Q: What does r2SCAN give for Ca$_2$InLuTe$_4$ (space group #65)?
A: The average volume per atom is 33 Å^3/atom.

Q: What does r²SCAN+rVV10 give for O$_5$V$_2$ (space group #139)?
A: The average volume per atom is 12 Å^3/atom.
When O5V2 (Pmmn) is measured, the volume is 12.65 Å³/atom (diffraction).

Task: estimate the r²SCAN+U result for CsCuO (space group #164).
Answer: average volume per atom 25 Å^3/atom
As measured, CsCuO (Ama2) has a volume of 25.60 Å³/atom (diffraction).

Task: estimate the r²SCAN+rVV10 result for BaIn$_4$Te$_7$ (space group #127).
Answer: average volume per atom 33 Å^3/atom

Q: What does r²SCAN+rVV10 give for Be$_2$CoTe$_3$ (space group #44)?
A: The average volume per atom is 24 Å^3/atom.

Q: What does r²SCAN+rVV10 give for AsSb (space group #62)?
A: The average volume per atom is 26 Å^3/atom.
As measured, AsSb (R-3m) has a volume of 25.35 Å³/atom (diffraction).

Task: estimate the r²SCAN+rVV10 result for Ga$_3$Ir$_3$Li$_3$NbTa$_2$ (space group #156).
Answer: average volume per atom 14 Å^3/atom

Task: estimate the r²SCAN+rVV10 result for Ge$_3$Se$_2$Te (space group #62).
Answer: average volume per atom 25 Å^3/atom

Task: estimate the r2SCAN result for Mg$_2$N$_2$Zn (space group #156).
Answer: average volume per atom 11 Å^3/atom

Task: estimate the rev-vdW-DF2 result for BrC$_3$In (space group #166).
Answer: average volume per atom 22 Å^3/atom

Q: What does r2SCAN give for Ge$_5$O$_{20}$Si$_2$Sn$_3$ (space group #3)?
A: The average volume per atom is 10 Å^3/atom.

Task: estimate the r2SCAN result for Ga$_2$LaNi (space group #141).
Answer: average volume per atom 20 Å^3/atom

Task: estimate the r2SCAN result for Hf$_2$N$_2$Te (space group #164).
Answer: average volume per atom 16 Å^3/atom

Task: estimate the r2SCAN result for Nb$_4$NiZr$_4$ (space group #63).
Answer: average volume per atom 19 Å^3/atom

Task: estimate the r²SCAN+rVV10 result for Ga$_2$Hf$_9$MgSb$_4$ (space group #121).
Answer: average volume per atom 20 Å^3/atom

Q: What does r²SCAN+rVV10 give for ClF$_8$P (space group #15)?
A: The average volume per atom is 13 Å^3/atom.

Task: estimate the PBEsol result for CaLa$_4$O$_{15}$Ti$_4$ (space group #165).
Answer: average volume per atom 12 Å^3/atom

Task: estimate the r2SCAN result for CuO$_6$W$_2$ (space group #155).
Answer: average volume per atom 12 Å^3/atom

Task: estimate the r2SCAN result for BGaGe$_3$O$_{12}$SiTl$_2$ (space group #82).
Answer: average volume per atom 15 Å^3/atom

Task: estimate the r2SCAN result for OsTh$_3$ (space group #63).
Answer: average volume per atom 28 Å^3/atom

Task: estimate the r²SCAN+rVV10 result for CsI$_8$In$_4$La (space group #1).
Answer: average volume per atom 40 Å^3/atom

Q: What does r2SCAN give for Hf$_3$V (space group #63)?
A: The average volume per atom is 21 Å^3/atom.

Q: What does r²SCAN+U give for Cu$_2$Nd$_2$O$_5$ (space group #55)?
A: The average volume per atom is 12 Å^3/atom.

Q: What does r2SCAN give for wurtzite CdO?
A: The average volume per atom is 16 Å^3/atom.
When CdO (Fm-3m) is measured, the volume is 12.94 Å³/atom (diffraction).

Task: estimate the HSE06 result for Be$_2$MgN$_2$ (space group #164).
Answer: average volume per atom 8 Å^3/atom
Experiment gives it a volume of 7.70 Å³/atom (diffraction).

Task: estimate the r2SCAN result for θ-Al2O3 (space group C2/m).
Answer: average volume per atom 9 Å^3/atom
In experiments on it, the volume is 9.37 Å³/atom (diffraction).

Q: What does r2SCAN give for kyanite-type Al$_2$GeO$_5$?
A: The average volume per atom is 10 Å^3/atom.

Q: What does r²SCAN+rVV10 give for HgMo$_2$Te$_4$ (space group #166)?
A: The average volume per atom is 26 Å^3/atom.

Q: What does r2SCAN give for ordered BeTe$_{0.5}$Se$_{0.5}$ (space group #115)?
A: The average volume per atom is 20 Å^3/atom.

Q: What does r²SCAN+rVV10 give for LiMgSb (space group #129)?
A: The average volume per atom is 24 Å^3/atom.

Task: estimate the r2SCAN result for GdO$_6$Y$_3$ (space group #206).
Answer: average volume per atom 15 Å^3/atom

Task: estimate the PBEsol result for AlTi$_3$V$_5$ (space group #44).
Answer: average volume per atom 14 Å^3/atom